{"compound": "MnSn2", "space_group": "I4/mcm", "method": "r²SCANh", "cell volume per atom [Å³/atom]": 21.6, "lab value": "volume = 19.94 Å³/atom (157 K, diffraction)"}
{"compound": "Na2Zn3(SeO3)4", "space_group": "C2/c", "method": "AM05", "cell volume per atom [Å³/atom]": 14.9, "lab value": "volume = 14.16 Å³/atom (293 K, diffraction)"}
{"compound": "alpha-CuSCN", "method": "OFR2", "cell volume per atom [Å³/atom]": 15.9, "lab value": "volume = 16.53 Å³/atom (diffraction)"}
{"compound": "Cs2TlAgBr6", "space_group": "Fm-3m", "method": "HSEsol", "cell volume per atom [Å³/atom]": 33.4}